Simulation summary

[r²SCAN] SrThF6 [Fm-3m]: a-axis lattice constant = 9.311 Å, density = 3.568 g/cm^3, nearest-neighbor distance averaged over all atoms = 2.260 Å
[r²SCAN] TiCu3 intermetallic [Pmmn], under uniaxial strain of -2% in the [010] direction: a-axis lattice constant = 4.288 Å, b lattice parameter = 5.275 Å, lattice constant c = 4.429 Å, density = 7.907 g/cm^3, nearest-neighbor distance averaged over all atoms = 2.521 Å, d_min(Ti–first shell) = 2.557 Å
[r²SCAN] zinc-blende cadmium sulphide [F-43m]: a-axis lattice constant = 5.878 Å, density = 4.725 g/cm^3, nearest-neighbor distance averaged over all atoms = 2.545 Å, mean Cd–neighbor distance (4 nearest neighbors) = 2.545 Å [expt.: a = 5.83 Å (cF8), density 4.82 g/cm³ (cubic)]
[r²SCAN] In7N3Sb4 [R3]: a-axis lattice constant = 10.87 Å, lattice constant c = 10.12 Å, density = 6.410 g/cm^3, nearest-neighbor distance averaged over all atoms = 2.417 Å, d_min(Sb–first shell) = 2.769 Å, d_max from Sb to its first coordination shell = 2.871 Å
[r²SCAN] Cd3ZnTe4 [P-4m2]: a-axis lattice constant = 4.546 Å, lattice constant c = 12.96 Å, density = 5.658 g/cm^3, nearest-neighbor distance averaged over all atoms = 2.775 Å
[r²SCAN] aluminum scandium nitride AlScN2 [C2/m], ε_biax = +1.5% in the (100) plane: a-axis lattice constant = 15.71 Å, b lattice parameter = 3.078 Å, lattice constant c = 5.366 Å, density = 4.071 g/cm^3, nearest-neighbor distance averaged over all atoms = 2.121 Å, d_min(Al–first shell) = 2.061 Å
[r²SCAN] CdZnSi2SbP3 [P1], at 8 GPa: a-axis lattice constant = 5.494 Å, b lattice parameter = 5.577 Å, lattice constant c = 6.493 Å, density = 4.614 g/cm^3, nearest-neighbor distance averaged over all atoms = 2.285 Å
[r²SCAN] indium aluminum nitride InAl6N7 [R3m], under uniaxial strain of +1% in the [0001] direction: a-axis lattice constant = 3.141 Å, lattice constant c = 54.99 Å, density = 3.974 g/cm^3, nearest-neighbor distance averaged over all atoms = 1.908 Å, d_min(Al–first shell) = 1.867 Å, d_max from Al to its first coordination shell = 1.921 Å
[r2SCAN+rVV10] Br4 Nb1 O1 Tl1 [C2], at 3 GPa: a-axis lattice constant = 12.37 Å, b lattice parameter = 3.906 Å, lattice constant c = 7.446 Å, density = 6.146 g/cm^3, nearest-neighbor distance averaged over all atoms = 2.421 Å, d_min(Nb–first shell) = 1.781 Å [expt.: Br4 Nb1 O1 Tl1 (C2): a = 13.049, b = 4.027, c = 7.706 Å (crystal structure determination, on the paper's own axes)]
[r²SCAN] titanium hafnium tantalum germanide TiHfTaGe6 [P2]: a-axis lattice constant = 4.980 Å, b lattice parameter = 6.852 Å, lattice constant c = 4.989 Å, density = 9.474 g/cm^3, nearest-neighbor distance averaged over all atoms = 2.676 Å, conventional-cell β = 119.8 °
[r2SCAN+D3(BJ)] 3R-indium monoselenide: a-axis lattice constant = 4.023 Å, lattice constant c = 25.30 Å, density = 5.443 g/cm^3, nearest-neighbor distance averaged over all atoms = 2.645 Å, d_min(In–first shell) = 2.644 Å, d_max from In to its first coordination shell = 2.787 Å [expt.: a = 4, c = 24.946 Å (γ-3R, single crystal), density 5.53 g/cm³ (rhombohedral)]
[r²SCAN] lanthanum yttrium oxide La2YO3 [P-3m1], ε_biax = +2.4% in the (0001) plane: a-axis lattice constant = 3.599 Å, lattice constant c = 8.724 Å, density = 7.038 g/cm^3, nearest-neighbor distance averaged over all atoms = 2.460 Å, d_min(O–first shell) = 2.376 Å, d_max from O to its first coordination shell = 2.711 Å
[r²SCAN] Ga2 N1 Sb1 [Pmc21], at 4 GPa: a-axis lattice constant = 3.638 Å, b lattice parameter = 6.515 Å, lattice constant c = 6.065 Å, density = 6.358 g/cm^3, nearest-neighbor distance averaged over all atoms = 2.135 Å, d_min(N–first shell) = 1.958 Å
[r²SCAN] BaInZnGa2 intermetallic [F222]: a-axis lattice constant = 6.457 Å, b lattice parameter = 6.465 Å, lattice constant c = 11.37 Å, density = 6.398 g/cm^3, nearest-neighbor distance averaged over all atoms = 2.841 Å, mean In–neighbor distance (4 nearest neighbors) = 2.753 Å
[r2SCAN+D3(BJ)] Hf3 S1 Se4 Te1 [P3m1], under uniaxial strain of -0.5% in the [11-20] direction: a-axis lattice constant = 3.759 Å, lattice constant c = 18.82 Å, density = 7.313 g/cm^3, nearest-neighbor distance averaged over all atoms = 2.659 Å, d_min(Te–first shell) = 2.865 Å, d_max from Te to its first coordination shell = 2.870 Å
[r2SCAN+D3(BJ)] C1 N6 O1 [Pnma], at 2 GPa: a-axis lattice constant = 5.232 Å, b lattice parameter = 5.329 Å, lattice constant c = 13.39 Å, density = 1.993 g/cm^3, nearest-neighbor distance averaged over all atoms = 1.172 Å, d_min(N–first shell) = 1.120 Å [expt.: C1 N6 O1 (Pnma): a = 5.431, b = 5.797, c = 13.8 Å (150 K, diffraction, on the paper's own axes)]
[GGA-PBEsol] iron aluminum silicide Fe5Al4Si [P4/mmm]: a-axis lattice constant = 2.813 Å, lattice constant c = 14.17 Å, density = 6.148 g/cm^3, nearest-neighbor distance averaged over all atoms = 2.429 Å, d_min(Fe–first shell) = 2.372 Å, d_max from Fe to its first coordination shell = 2.913 Å
[GGA-PBEsol] lanthanum tantalum oxide La3TaO7 [C2221]: a-axis lattice constant = 7.667 Å, b lattice parameter = 10.98 Å, lattice constant c = 7.779 Å, density = 7.195 g/cm^3, nearest-neighbor distance averaged over all atoms = 2.151 Å
[r²SCAN] Al1 Ga2 N1 P2 [P3m1], ε_biax = +2% in the (0001) plane: a-axis lattice constant = 3.725 Å, lattice constant c = 8.824 Å, density = 3.796 g/cm^3, nearest-neighbor distance averaged over all atoms = 2.153 Å, d_min(P–first shell) = 2.310 Å, d_max from P to its first coordination shell = 2.338 Å
[r²SCAN] B1 Bi1 S4 Sr1 [C2/m]: a-axis lattice constant = 14.46 Å, b lattice parameter = 6.200 Å, lattice constant c = 7.597 Å, density = 4.345 g/cm^3, nearest-neighbor distance averaged over all atoms = 2.190 Å, conventional-cell β = 102.2 °
[r²SCAN] sodium rhodium telluride NaRhTe2 [P-3m1]: a-axis lattice constant = 4.065 Å, lattice constant c = 7.020 Å, density = 6.301 g/cm^3, nearest-neighbor distance averaged over all atoms = 2.822 Å
[r²SCAN] indium aluminum nitride In3AlN4 [R3m]: a-axis lattice constant = 3.418 Å, lattice constant c = 33.84 Å, density = 6.218 g/cm^3, nearest-neighbor distance averaged over all atoms = 2.052 Å
[r²SCAN] cadmium platinum tin oxide CdPtSn2O6 [Cmmm], under uniaxial strain of -1.5% in the [001] direction: a-axis lattice constant = 7.516 Å, b lattice parameter = 10.39 Å, lattice constant c = 3.198 Å, density = 8.519 g/cm^3, nearest-neighbor distance averaged over all atoms = 2.066 Å, d_min(O–first shell) = 2.003 Å
[r²SCAN] C1 Ge3 Hf1 Si2 Sn1 [Cm] (remark: doubtful: two programs disagree under PBEsol): a-axis lattice constant = 13.46 Å